{"formula": "YZnAsO", "sg": "R-3m, no. 166", "xc": "r²SCAN", "pressure derivative of the band gap [meV/GPa]": 14.9, "calculated ∂Eg/∂(ln V) [eV]": -1.47, "calculated aV (lowest direct gap) [eV]": -1.66, "bulk modulus [GPa]": 98.5}
{"formula": "γ-Na₂ZrF₆", "xc": "r²SCAN", "pressure derivative of the band gap [meV/GPa]": 11.7, "calculated ∂Eg/∂(ln V) [eV]": -0.54, "calculated aV (lowest direct gap) [eV]": -0.53, "bulk modulus [GPa]": 45.9}
{"formula": "MgMoF₆", "sg": "P-31c, no. 163", "xc": "r2SCAN+U", "pressure derivative of the band gap [meV/GPa]": -1.4, "calculated ∂Eg/∂(ln V) [eV]": 0.05, "calculated aV (lowest direct gap) [eV]": -0.12, "d(log moment)/d(log volume)": 0.01, "bulk modulus [GPa]": 36.1}
{"formula": "BaReH9", "sg": "Cmcm", "lab value": "BaReH9 (P63/mmc): bulk modulus 23.9 GPa (powder, X-ray diffraction in a diamond anvil cell to 33 GPa)", "xc": "r²SCAN", "pressure derivative of the band gap [meV/GPa]": -46.3, "calculated ∂Eg/∂(ln V) [eV]": 1.52, "calculated aV (lowest direct gap) [eV]": 1.52, "bulk modulus [GPa]": 32.9}
{"formula": "NaBa4Bi3O12", "sg": "Im-3m", "xc": "r²SCAN", "pressure derivative of the band gap [meV/GPa]": 43.6, "calculated ∂Eg/∂(ln V) [eV]": -4.49, "bulk modulus [GPa]": 103}
{"formula": "MnVF₄", "sg": "Cmmm, no. 65", "xc": "r2SCAN+U", "pressure derivative of the band gap [meV/GPa]": 10.7, "calculated ∂Eg/∂(ln V) [eV]": -1.05, "calculated aV (lowest direct gap) [eV]": 0.07, "d(log moment)/d(log volume)": 0.07, "bulk modulus [GPa]": 98.0}
{"formula": "NaBaBi", "sg": "P-62m, no. 189", "xc": "r2SCAN+rVV10", "pressure derivative of the band gap [meV/GPa]": 91.0, "calculated ∂Eg/∂(ln V) [eV]": -2.42, "calculated aV (lowest direct gap) [eV]": -2.42, "bulk modulus [GPa]": 26.6}
{"formula": "BeS", "sg": "R3m, no. 160", "lab value": "BeS (F-43m): bulk modulus 105 GPa", "xc": "r²SCAN", "pressure derivative of the band gap [meV/GPa]": -22.4, "calculated ∂Eg/∂(ln V) [eV]": 2.18, "calculated aV (lowest direct gap) [eV]": 0.74, "bulk modulus [GPa]": 97.5}
{"formula": "KTh2(PO4)3", "sg": "C2/c", "xc": "r²SCAN", "pressure derivative of the band gap [meV/GPa]": 43.5, "calculated ∂Eg/∂(ln V) [eV]": -3.99, "calculated aV (lowest direct gap) [eV]": -4.15, "bulk modulus [GPa]": 91.8}
{"formula": "NaB3O3(OH)4", "sg": "C2/c", "xc": "r²SCAN", "pressure derivative of the band gap [meV/GPa]": 114, "calculated ∂Eg/∂(ln V) [eV]": -3.75, "calculated aV (lowest direct gap) [eV]": -3.74, "bulk modulus [GPa]": 32.8}
{"formula": "AgCuF6", "sg": "P312", "xc": "r²SCAN", "pressure derivative of the band gap [meV/GPa]": 8.8, "calculated ∂Eg/∂(ln V) [eV]": -0.65, "calculated aV (lowest direct gap) [eV]": 0.04, "d(log moment)/d(log volume)": -0.34, "bulk modulus [GPa]": 73.7}
{"formula": "Sr₂YNi₂GaO₇", "sg": "Ima2, no. 46", "xc": "r2SCAN+U", "pressure derivative of the band gap [meV/GPa]": -33.5, "calculated ∂Eg/∂(ln V) [eV]": 3.92, "calculated aV (lowest direct gap) [eV]": 2.75, "d(log moment)/d(log volume)": 0.20, "bulk modulus [GPa]": 117}
{"formula": "Sr₄TaVO₈", "sg": "Cmmm, no. 65", "xc": "r2SCAN+U", "pressure derivative of the band gap [meV/GPa]": -12.5, "calculated ∂Eg/∂(ln V) [eV]": 1.67, "calculated aV (lowest direct gap) [eV]": 1.10, "d(log moment)/d(log volume)": 0.28, "bulk modulus [GPa]": 134}
{"formula": "La5AgTi2O7S5", "sg": "Pnma", "xc": "r²SCAN", "pressure derivative of the band gap [meV/GPa]": 9.3, "calculated ∂Eg/∂(ln V) [eV]": -0.85, "calculated aV (lowest direct gap) [eV]": -0.85, "bulk modulus [GPa]": 92.0}
{"formula": "Sm₂Ti₂O₅S₂", "sg": "I4/mmm, no. 139", "xc": "r²SCAN", "remark": "4f levels left out", "pressure derivative of the band gap [meV/GPa]": 2.6, "calculated ∂Eg/∂(ln V) [eV]": -0.35, "calculated aV (lowest direct gap) [eV]": -0.35, "bulk modulus [GPa]": 138}
{"formula": "ZnSb2F12", "sg": "P-1", "xc": "r2SCAN+rVV10", "pressure derivative of the band gap [meV/GPa]": 18.2, "calculated ∂Eg/∂(ln V) [eV]": -0.51, "calculated aV (lowest direct gap) [eV]": -0.63, "bulk modulus [GPa]": 28.2}